{"formula": "Mg2MnAs2O8", "sg": "No. 14", "xc": "r2SCAN", "net magnetic moment [μB per atom]": 0.00}
{"formula": "rock-salt lead telluride", "xc": "r²SCAN+rVV10", "volume [Å³ per atom]": 34.2, "experiment": "volume = 33.61 Å³/atom (298 K, diffraction)"}
{"formula": "WCrO6", "sg": "No. 11", "xc": "LDA", "hole mass (harmonic mean over directions) [m_e]": 1.682}
{"formula": "Zr3Si3N8", "sg": "No. 5", "xc": "MACE-MPA-0 (machine-learned potential)", "shear modulus (Hill average) [GPa]": 57.86, "Young's modulus (Hill average) [GPa]": 152.7, "Poisson's ratio (Hill average)": 0.320, "longitudinal speed of sound in a polycrystal [km/s]": 6.904, "transverse speed of sound in a polycrystal [km/s]": 3.554, "elastic Debye temperature [K]": 515.1}
{"formula": "LiFe6Ga4", "sg": "No. 166", "xc": "r2SCAN", "remark": "doubtful: it includes the strain energy of another functional's geometry", "formation energy [eV per atom]": -0.12}
{"formula": "4H-silicon carbide", "xc": "PBE+D3(BJ)", "volume [Å³ per atom]": 10.3, "experiment": "SiC (R3m): volume = 10.36 Å³/atom (diffraction)"}
{"formula": "gallium selenide", "case": "2D sheet", "xc": "LDA", "electron affinity [eV]": 3.87}
{"formula": "Ba2ZrFeO6", "sg": "Fm-3m", "case": "at 12 GPa", "xc": "MACE-MPA-0 (machine-learned potential)", "volume [Å³ per atom]": 13.0}
{"formula": "V4TiCN4", "sg": "P3m1", "xc": "PBE", "theoretical band gap [eV]": 0.00}
{"formula": "Ge2SbGaTe5", "sg": "No. 156", "case": "ε_biax = +1.6% in the (0001) plane, all other strains zero", "xc": "PBE", "density of states within about 0.2 eV of the Fermi level [states/eV per atom]": 0.252}
{"formula": "Ta5AlSiC3", "sg": "No. 160", "xc": "PBEsol", "density of states within about 0.2 eV of the Fermi level [states/eV per atom]": 0.344}
{"formula": "In2GaAlSb4", "sg": "No. 156", "case": "+1.2% equibiaxial strain in (0001)", "xc": "LDA", "theoretical band gap [eV]": 0.00}
{"formula": "NbSiO4", "sg": "No. 65", "case": "at 3 gigapascals", "xc": "PBEsol", "volume [Å³ per atom]": 9.6}
{"formula": "HfTiN2", "sg": "No. 59", "case": "ε_biax = -3% in the (001) plane, all other strains zero", "xc": "PBE", "lowest optical phonon at the zone centre (negative if imaginary) [cm⁻¹]": 133.2}
{"formula": "TiSnS4", "case": "2D sheet", "xc": "r2SCAN", "theoretical smallest direct gap [eV]": 1.029}
{"formula": "SrPbTi2O6", "sg": "No. 38", "xc": "r2SCAN", "remark": "doubtful", "hole mass (harmonic mean over directions) [m_e]": 0.992}